First-principles data

* triclinic C2H7N3S2 in P-1, No. 2: rVV10 calculated band gap 1.4 eV
* trigonal TiWS2Se2 in P-3m1, No. 164, +1% biaxial strain in the (0001) plane: r2SCAN+D3(BJ) calculated band gap 0.0 eV
* AlW4Mo5 in P4/mmm: DFT-LDA near-Fermi-level density of states (DOS, window half-width ≈ 0.2 eV) 0.716 states/eV per atom
* rhombohedral perovskite potassium niobate: GGA-PBEsol (remark: without LO-TO splitting) maximum zone-center phonon frequency (no LO-TO splitting) 568 cm⁻¹ [experiment: highest zone-centre phonon = 600 cm⁻¹ (A1(TO) frequency)]
* tetragonal Au2Ag2Ga in P4/mbm, No. 127, -2% uniaxial strain along [110]: GGA-PBEsol cell volume per atom 18 Å³ per atom
* tetragonal Ca5Pb4Al in P4/mmm, No. 123: GGA-PBEsol (remark: without LO-TO splitting) maximum zone-center phonon frequency (no LO-TO splitting) 226 cm⁻¹
* YSi2 in Cmcm: GGA-PBEsol enthalpy of formation -0.6 eV per atom
* tetragonal YIn2AlN4 in P4/mmm, No. 123: GGA-PBEsol C33 309.3 GPa, C44 131.7 GPa, Voigt-Reuss-Hill Poisson ratio ν_VRH 0.233, polycrystalline P-wave velocity 7.064 km/s, vt (polycrystal) 4.170 km/s, θD^el 596.5 K